Simulation summary

Li$_{2}$AgSn (F-43m) (at 20 GPa) was studied in PET-MAD-S 1.6 (machine-learned potential), where its V/N equals 13.8 Å³ per atom. As measured, Li2AgSn (F-43m) at ambient pressure has a volume of 17.58 Å³/atom (diffraction). Within r2SCAN meta-GGA, zinc-blende ZnS is found to have a V/N of 19.5 Å³ per atom. Experiment gives ZnS (F-43m) a volume of 19.78 Å³/atom (diffraction).